Simulation summary

Experimentally, unstrained GaP (phase not stated) has a hole mass of 0.6 m_e (4 K). wurtzite GaP in P63mc (+1.6% biaxial strain in the (10-10) plane) was studied in DFT (PBE), where its hole mass (harmonic mean over directions) equals 0.223 m_e, its energy relative to the unstrained cell equals 5.261 meV/atom and its mean in-plane stress, positive in tension equals 2.622 GPa.

Within PET-OMat-S (machine-learned potential), Ta₂NbC₃ in P6̄m2, hexagonal is found to have a bulk modulus of 232 GPa.

In3Ga3S2Se4 in Cm was studied in r2SCAN+D3(BJ), where its volume equals 26.1 Å³ per atom.

Experiment gives Sn (Fd-3m) a volume of 34.19 Å³/atom (diffraction). alpha-Sn in Fd3̄m, cubic was studied in PET-OMat-S (machine-learned potential), where its volume equals 36.8 Å³ per atom.

Experiment gives unstrained MgTe (phase not stated) a band gap of 3.5 eV (approximate value). Within HSE06@PBE, NaCl-type MgTe (+2% [111] uniaxial strain, lateral dimensions fixed) is found to have a calculated band gap of 1.02 eV.

As measured, unstrained Mo2N (tetragonal, I41/amd) has a = 4.21, c = 8.06 Å. As measured, unstrained Mo2N (β, tetragonal, I41/amd) has a density of 9.3 g/cm³. Within r2SCAN meta-GGA, tetragonal Mo₂N (ε_biax = -1% in the (001) plane) is found to have a lattice constant a of 4.220 Å, a lattice constant c of 8.019 Å, a density of 9.577 g/cm³, a mean distance to the nearest neighbour of 2.102 Å, a shortest distance from N to its first shell of neighbours of 2.102 Å and a longest distance from N to its first shell of neighbours of 2.112 Å.

Within Stillinger-Weber (force field), ordered HgS₀.₆Se₀.₄ in R3m, rhombohedral (ε_biax = +1% in the (0001) plane) is found to have a volume of 26.6 Å³ per atom.

ordered Ge₀.₁₂₅Si₀.₈₇₅C in P3m1, trigonal (-1% [0001] uniaxial strain) was studied in r2SCAN+rVV10, where its hole mass (harmonic mean over directions) equals 0.630 m_e, its energy relative to the unstrained cell equals 1.871 meV/atom and its uniaxial stress, positive in tension equals -5.680 GPa.